r2SCAN+rVV10 predicts that HfTi$_{4}$Se$_{10}$ [P$\bar{3}$m1] has a volume per atom of 22.7 Å3/atom. DFT-LDA predicts that MgZnTe$_{2}$ [I$\bar{4}$2d] has a volume per atom of 29.4 Å3/atom. vdW-DF3-opt2 gives Cd$_{2}$SiO$_{4}$ [I4/mmm] a volume per atom of 10.6 Å3/atom. MACE-MPA-0 (machine-learned potential) predicts that Ba$_{2}$SrCa$_{7}$Mg$_{2}$ [I4mm] has a volume per atom of 42.7 Å3/atom. In the lab, unstrained MoNi4 (I4/m) shows a volume of 11.66 Å³/atom (diffraction). HSE06 hybrid DFT predicts that MoNi$_{4}$ [I4/m] (under biaxial strain of +3% in the (001) plane) has a volume per atom of 11.5 Å3/atom. PBEsol+D3(BJ) gives chalcopyrite LiInTe$_{2}$ [I$\bar{4}$2d] (under biaxial strain of +1.6% in the (110) plane) a volume per atom of 31.2 Å3/atom. HSE03 predicts that Cd3HgSe2STe [Cm] has a volume per atom of 29.8 Å3/atom. r2SCAN meta-GGA gives InGaN$_{2}$ [R$\bar{3}$m] (pressurized to 3 GPa) a volume per atom of 10.9 Å3/atom. DFT-LDA predicts that Mn3Al2Sn [P-3m1] has a volume per atom of 12.9 Å3/atom. DFT (PBEsol) gives CsCaI3 [Cmcm] a volume per atom of 42.3 Å3/atom. DFT-LDA predicts that In$_{2}$GaAlAs$_{4}$ [Cm] has a volume per atom of 25.1 Å3/atom. r2SCAN meta-GGA gives InGa$_{4}$N$_{5}$ [R3m] a volume per atom of 12.2 Å3/atom. r2SCAN+D3(BJ) predicts that TiF [R-3m] has a volume per atom of 12.9 Å3/atom. MS-PBEl predicts that AgBGeO$_{4}$ [I$\bar{4}$] has a volume per atom of 12.2 Å3/atom. mBEEF gives η-Ti$_{3}$N$_{2}$ (pressurized to 5 GPa) a volume per atom of 10.8 Å3/atom. DFT (PBEsol) gives Na2Cd2F4BrCl [I4mm] a volume per atom of 19.7 Å3/atom.